Calculated properties

Cs2SnCl6 (cesium hexachlorostannate) in I4/mmm, P21/c starting geometry; GGA-PBEsol; average volume per atom: 30.6 Å³ per atom; vs expt.: Cs2SnCl6 (Fm-3m): volume 30.97 Å³/atom (diffraction)
W2ZnY2Pb2O12 in R-3, +1% (0001) biaxial strain, out-of-plane dimension fixed; r²SCAN; electron effective mass: 1.95 m_0
Te4As3PSe2 in Cm; optB88-vdW (remark: doubtful: it includes the strain energy of another functional's geometry); formation energy: -0.02 eV atom⁻¹
Ge4SnSTe4 in R-3m, pressurized to 1 GPa; r²SCAN; average volume per atom: 25.7 Å³ per atom
Zn4Hg2S3Se3 in P3m1; HSE06; theoretical energy band gap: 1.52 eV
In3Cu12Fe in P4/mmm, under uniaxial strain of +4.5% in the [100] direction, other dimensions fixed; HSE12s; DOS within ~0.4 eV of E_F: 0.252 states/eV per atom; spin polarisation in the vicinity of the Fermi level: -6.54 %; largest local spin magnetic moment μ_spin: 3.606 μ_B
MnPtNiSn in F-43m, at 4 GPa; r²SCAN; DOS within ~0.2 eV of E_F: 0.449 states/eV per atom; average Fermi velocity: 6.652 10⁵ m/s; spin polarisation in the vicinity of the Fermi level: -17.87 %; largest local spin magnetic moment μ_spin: 3.950 μ_B
Au5Fe2Si in Pbam; r²SCAN (remark: not the ground state); formation energy: 0.16 eV atom⁻¹
ordered Zn0.75Hg0.25Se in Pmm2; SevenNet-l3i5 (machine-learned potential) (remark: without LO-TO splitting); highest Γ-point phonon frequency: 201 cm-1
beta-Sn in I41/amd; AM05; theoretical energy band gap: 0.00 eV; vs expt.: band gap 0 eV (a metal, no gap)
PbLiRbF6 in P312, with the lattice vectors of RbLiGeF6; HSE06; theoretical energy band gap: 5.89 eV
wurtzite GaP in P63mc, at 2 GPa; LDA; average volume per atom: 19.7 Å³ per atom; vs expt.: GaP (F-43m) at ambient pressure: volume 20.24 Å³/atom (diffraction)
ordered HgSe0.75Te0.25 in R3m, (0001) in-plane biaxial strain of +2%; r²SCAN; strain along the (0001) plane normal: -1.702 %
C14H8N2 in P2_1, pressurized to 1.5 GPa; LDA (remark: doubtful: this method may have relaxed the cell to another structure than the given one); orientationally averaged effective hole mass (harmonic average): 2.195 m_0
Pt3Nb5 in P-4m2; GGA-PBEsol; average volume per atom: 16.5 Å³ per atom
PtDySb in I-4m2; GGA-PBEsol; unit cell dimension a: 4.620 Å; unit cell dimension c: 6.558 Å; crystallographic density D_x: 11.37 g/cm³; mean nearest-neighbour distance: 2.833 Å; shortest Pt–X distance (X in the first shell): 2.833 Å; first-shell Pt bond distance (max.): 2.833 Å